Calculated properties

YInO3 (space group Pnma), -1.5% (001) biaxial strain / DFT-PBEsol / computed band gap: 2.9 eV [observed: unstrained YInO3 (P63cm): band gap = 3.8 eV (powder, diffuse reflectance edge)]